First-principles data

| compound | space group | functional | atomic volume [Å³ per atom] | observed |
|---|---|---|---|---|
| Na2Ti2Sb2O | I4/mmm | rVV10 | 21 | volume 20.40 Å³/atom (diffraction) |